Computed values

Task: estimate the DFT-HSE06 result for Sr2SiN2Cl2 (C2/m).
Answer: calculated minimum direct band gap 4.329 eV

Q: What does GFN1-xTB (tight binding) give for ordered WS0.5Se1.5 (Pmn2_1)?
A: The hole effective mass mh* harmonically averaged over directions is 0.734 m_e.

Task: estimate the DFT (LDA) result for YInAlN3 (I4mm) (P = 7.5 GPa).
Answer: V/N 11.4 Å³ per atom

Task: estimate the DFT-HSE06 result for Al2NP (P-4m2) (on the lattice of Ga2NP).
Answer: calculated minimum direct band gap 2.036 eV

Q: What does MACE-MPA-0 (machine-learned potential) give for LuAuSn (P6_3mc)?
A: The formation energy per atom is -0.77 eV atom⁻¹.

Q: What does DFT-PBEsol give for beta-AgI (remark: doubtful)?
A: The direction-averaged optical dielectric constant is 5.454 and the n∞ (orientational average) is 2.336.
Experimentally, it has an electronic permittivity of 4.2 (β (wurtzite)) and a refractive index of 2.22 (printed as n_e).

Q: What does DFT-PBEsol give for ordered Ge1.5Si1.5N4 (P-6) ((0001) in-plane biaxial strain of +3%, no out-of-plane cell relaxation)?
A: The electron band mass is 0.33 m_e.

Task: estimate the DFT-PBEsol result for mohite (Cu2SnS3) (+2% (001) biaxial strain).
Answer: elastic strain energy 6.473 meV per atom and mean biaxial stress (tension positive) 2.729 GPa

Task: estimate the GFN1-xTB (tight binding) result for WMoS2Se2 (P-6m2).
Answer: hole effective mass mh* harmonically averaged over directions 1.048 m_e, arithmetic mean of the Voigt and Reuss shear moduli 29.95 GPa, polycrystalline Young's modulus (Hill) 75.83 GPa, C11 166.7 GPa and C12 31.82 GPa

Q: What does PBE+U give for Mn2InO4 (Fd-3m)?
A: The formation energy per atom is -1.96 eV atom⁻¹.

Task: estimate the DFT (LDA) result for HfZrO4 (P21/c).
Answer: unit-cell parameter a 5.769 Å, unit-cell edge length b 4.798 Å, unit-cell parameter c 5.768 Å, density 7.513 g/cm^3, mean nearest-neighbor separation 2.065 Å and lattice parameter β (conventional cell) 112.5 degrees

Task: estimate the PBE+D3(BJ) result for ordered GaTe0.5Se0.5 (P-6m2) (-1.6% uniaxial strain parallel to [1-100]).
Answer: V/N 27.0 Å³ per atom

Task: estimate the EAM (force field) result for Co2PdPtNi2 (P3m1) (-1.6% uniaxial strain parallel to [0001]).
Answer: elastic strain energy 2.093 meV per atom and axial stress under uniaxial loading (tensile positive) -3.382 GPa

Q: What does PBE+U give for Ba6Y2Co4O15 (C2)?
A: The unit-cell parameter a is 18.36 Å, the unit-cell edge length b is 6.024 Å, the unit-cell parameter c is 8.038 Å and the lattice parameter β (conventional cell) is 90.90 degrees.

Task: estimate the PET-OMat-S (machine-learned potential) result for RuS2 (Pa-3) (cell parameters taken from FeS2) (remark: without LO-TO splitting).
Answer: top zone-centre optical mode 506 cm⁻¹

Q: What does PBE+U give for Li2CrO2F (C2/m)?
A: The net spin moment is 0.00 μB per atom.

Q: What does DFT-r2SCAN give for In4PSb3 (Pmm2)?
A: The V/N is 32.7 Å³ per atom.

Task: estimate the DFT-r2SCAN result for α-CuInSe2.
Answer: V/N 24.6 Å³ per atom
Measurements on it find a volume of 24.29 Å³/atom (diffraction).

Task: estimate the MACE-MPA-0 (machine-learned potential) result for PbZnAsI (Pmm2) (remark: without LO-TO splitting).
Answer: top zone-centre optical mode 226 cm⁻¹

Q: What does DFT (LDA) give for ordered Mg0.2Hg0.2Zn0.6S (R3m)?
A: The formation energy per atom is -0.88 eV atom⁻¹.

Task: estimate the DFT (LDA) result for Sc3Fe2Si3 (Cmcm).
Answer: density of states within about 0.4 eV of the Fermi energy 0.642 states/eV per atom

Q: What does DFT-PBEsol give for C36 TiCo2 (+2% uniaxial strain parallel to [0001])?
A: The V/N is 11.9 Å³ per atom.
When unstrained TiCo2 (Fd-3m) is measured, the volume is 12.55 Å³/atom (diffraction).

Task: estimate the PET-OMat-S (machine-learned potential) result for ordered Hf0.5Zr0.5 (P-6m2) (-1.5% (0001) biaxial strain).
Answer: elastic strain energy 5.963 meV per atom and mean biaxial stress (tension positive) -2.802 GPa

Q: What does DFT-PBE give for Lu4Mn13C4 (Cmmm)?
A: The unit-cell parameter a is 11.92 Å, the unit-cell edge length b is 12.52 Å and the unit-cell parameter c is 3.820 Å.

Q: What does PET-OMat-S (machine-learned potential) give for Au5Sn (R32) (-4.5% uniaxial strain along [1-100])?
A: The elastic strain energy is 5.062 meV per atom and the axial stress under uniaxial loading (tensile positive) is -2.459 GPa.

Task: estimate the GFN1-xTB (tight binding) result for CoNi4Si10 (R-3m).
Answer: V/N 14.6 Å³ per atom

Task: estimate the PBE+SOC result for TiPtSi (F-43m).
Answer: arithmetic mean of the Voigt and Reuss shear moduli 69.43 GPa, polycrystalline Young's modulus (Hill) 182.8 GPa, C11 228.3 GPa, C12 134.7 GPa and C44 90.46 GPa

Q: What does DFT-PBEsol give for ordered Sn0.5Ge2.5V2 (I-4)?
A: The calculated Eg is 0.00 eV.

Q: What does PET-OMAD-S (machine-learned potential) give for a two-dimensional crystal of Hf3Se5Te (-1.6% uniaxial strain along the shortest lattice vector)?
A: The elastic strain energy is 1.765 meV per atom and the in-plane uniaxial stress (+ tensile, − compressive) is -0.897 N/m.

Q: What does DFT (LDA) give for CsCl (Pm-3m) (-1.5% (110) biaxial strain) (remark: without LO-TO splitting)?
A: The top zone-centre optical mode is 128 cm⁻¹.
Measurements on CsCl (Pm-3m) find a highest zone-centre phonon of 101 cm⁻¹ (film, far-infrared transmission).

Task: estimate the DFT-PBE result for ordered Co2Hf0.5Zr0.5Si2 (Cmmm) (P = 2.5 GPa).
Answer: unit-cell parameter a 5.267 Å, unit-cell edge length b 9.625 Å, unit-cell parameter c 5.266 Å, density 7.685 g/cm^3, mean nearest-neighbor separation 2.366 Å and shortest center-to-vertex distance in the Zr coordination polyhedron 2.879 Å

Q: What does PET-OMAD-S (machine-learned potential) give for hexagonal-diamond Ge (P63/mmc) (+2% uniaxial strain along [11-20])?
A: The lowest ω_opt(Γ) (< 0 if imaginary) is 57.66 cm⁻¹.